Calculated properties

* carlfriesite (CaTe3O8): HSE calculated least direct gap 3.77 eV
* paraelectric Ta2Bi2SrO9 [I4/mmm]: HSE calculated least direct gap 4.12 eV; vs lab value: Ta2Bi2SrO9 (Cmc21): band gap = 3.94 eV (photoconductivity)
* SnZnLi2Se4 [I-4]: HSE calculated least direct gap 2.56 eV; vs lab value: SnZnLi2Se4 (monoclinic, Pc): band gap = 2.0 eV
* BaSiN2 [Cmce]: HSE calculated least direct gap 4.28 eV, calculated band gap with spin-orbit coupling 4.12 eV; vs lab value: band gap = 4.1 eV (powder, diffuse reflectance), optical gap = 4.1 eV (roughly, at an unstated temperature)